{"formula": "Pd3AgAuIn", "sg": "P3m1, No. 156", "xc": "MACE-MPA-0 (machine-learned potential)", "elastic constant C11 [GPa]": 191.6, "elastic constant C12 [GPa]": 100.6, "elastic constant C13 [GPa]": 70.93, "elastic constant C33 [GPa]": 223.3, "elastic constant C44 [GPa]": 20.68}
{"formula": "TiNbGe2", "sg": "R-3m", "xc": "SevenNet-l3i5 (machine-learned potential)", "elastic constant C11 [GPa]": 182.3, "elastic constant C12 [GPa]": 78.58, "elastic constant C13 [GPa]": 126.2, "elastic constant C33 [GPa]": 129.3, "elastic constant C44 [GPa]": 99.47}
{"formula": "Hf2ZrTiS8", "sg": "I-42m", "xc": "SevenNet-0 (machine-learned potential)", "elastic constant C11 [GPa]": 171.0, "elastic constant C12 [GPa]": 87.65, "elastic constant C13 [GPa]": 72.83, "elastic constant C33 [GPa]": 141.3, "elastic constant C44 [GPa]": 9.03}
{"formula": "Pt", "sg": "Fm-3m", "xc": "GFN1-xTB (tight binding)", "elastic constant C11 [GPa]": 198.7, "elastic constant C12 [GPa]": 188.9, "elastic constant C44 [GPa]": -15.37, "lab value": "C11 346.7 GPa (cubic, single crystal), C12 251 GPa (cubic, single crystal, 298 K), C44 73.4 GPa (single crystal, 300 K, inelastic X-ray scattering)"}